Computed values

Ca₂LaRuO₆ (P-1) | MS-B86bl (remark: not the ground state) | volume: 14.3 Å³ per atom
Hf₃N₄ (R-3m) | r2SCAN | lowest optical phonon at the zone centre (negative if imaginary): 60.60 cm⁻¹ | mean lattice thermal conductivity at 300 K: 7.296 W/(m K) | lattice thermal conductivity across the c axis at 300 K: 8.194 W/(m K) | lattice thermal conductivity along the c axis at 300 K: 5.498 W/(m K) | mean lattice thermal conductivity at 300 K with a single isotope of each element: 7.315 W/(m K)
wurtzite MgO (P63mc) | r2SCAN (remark: without LO-TO splitting) | highest zone-center phonon: 540 cm⁻¹; vs expt.: MgO (rocksalt, Fm-3m): highest zone-centre phonon 396 cm⁻¹ (single crystal, 300 K, infrared spectroscopic ellipsometry)
Sn3Se4Te2 (P-3m1), +1.6% uniaxial strain along [11-20], other dimensions held | rVV10 (remark: without LO-TO splitting) | highest zone-center phonon: 201 cm⁻¹
chalcopyrite CdGeAs₂, uniaxially strained by -1.5% along [110] | GAM | lowest optical phonon at the zone centre (negative if imaginary): 46.92 cm⁻¹
YBi₃O₂S₄ (Cm) | r2SCAN (remark: doubtful) | electron effective mass: 0.26 electron masses
InGa2P3 (Cmc21), +2.4% biaxial strain in the (100) plane | r2SCAN (remark: without LO-TO splitting) | highest zone-center phonon: 362 cm⁻¹
LaYS2 (R-3m) | SevenNet-l3i5 (machine-learned potential) | lowest optical phonon at the zone centre (negative if imaginary): 101.0 cm⁻¹
Hg₂ZnSeTe₂ (Imm2), under 6 GPa pressure | Stillinger-Weber (force field) | lowest optical phonon at the zone centre (negative if imaginary): 45.81 cm⁻¹
AuInAt₄ (I-4) | PET-MAD-S 1.6 (machine-learned potential) | elastic constant C44: 7.64 GPa | Poisson's ratio (Hill average): 0.326 | longitudinal speed of sound in a polycrystal: 1.423 km/s | transverse speed of sound in a polycrystal: 0.722 km/s | elastic Debye temperature: 69.13 K
BeSiP₂ (Pna2₁) | HISS | calculated smallest direct gap: 2.403 eV | hole mass (harmonic mean over directions): 0.370 m_e | shear modulus (Hill average): 80.43 GPa | Young's modulus (Hill average): 192.4 GPa | Poisson's ratio (Hill average): 0.196 | longitudinal speed of sound in a polycrystal: 9.232 km/s
Rb₂TlRhF₆ (Fm-3m) | PBEsol | volume: 18.6 Å³ per atom
HfRhNiCu (Pmmm), +1.6% isotropic strain within the (001) plane | r2SCAN | longest distance from Cu to its first shell of neighbours: 2.770 Å | strain normal to the (001) plane: -1.682 %
SrZrRh₂ (P4/mmm) | HSE06 | bulk modulus: 98 GPa
RbCrF6 (R-3), -2.4% biaxial strain in the (0001) plane | MACE-MPA-0 (machine-learned potential) (remark: doubtful) | energy relative to the unstrained cell: 3.546 meV/atom | mean in-plane stress, positive in tension: -1.271 GPa
MnPtAg (I4mm) | PBEsol+SOC | magnetic moment: 1.35 μB per atom